Simulation summary

According to PET-OMAD-S (machine-learned potential), Cd4Te3Se in P-43m has a bulk modulus of 43 GPa. At the PBEsol level, copper dialuminide (CuAl2) in #63 shows a bulk modulus of 106 GPa. In experiments on CuAl2 (I4/mcm), the bulk modulus is 113.4 GPa (4.2 K, ultrasonic pulse-echo). According to PBEsol, B2 MgY has a bulk modulus of 43 GPa. Measurements on MgY (Pm-3m) find a bulk modulus of 42 GPa (Voigt average from measured stiffnesses). At the PBEsol level, rutile SnO2 in P42/mnm (at 1.5 GPa) shows a bulk modulus of 198 GPa. When SnO2 (cassiterite (rutile structure), P42/mnm) at ambient pressure is measured, the bulk modulus is 212.3 GPa (298 K, adiabatic). According to PBEsol, cubic BAs in F-43m (at 3 GPa) has a bulk modulus of 153 GPa. As measured, BAs (zinc blende, F-43m) at ambient pressure has a bulk modulus of 148 GPa. According to PET-OMAD-S (machine-learned potential), Sc3YSb4 in #221 has a bulk modulus of 69 GPa. According to PET-OMat-S (machine-learned potential), ordered AlAs0.75P0.25 in #215 has a bulk modulus of 71 GPa. According to PBEsol, copper aluminum diselenide (CuAlSe2) in #166 has a bulk modulus of 65 GPa. Experimentally, CuAlSe2 (chalcopyrite, I-42d) has a bulk modulus of 84 GPa.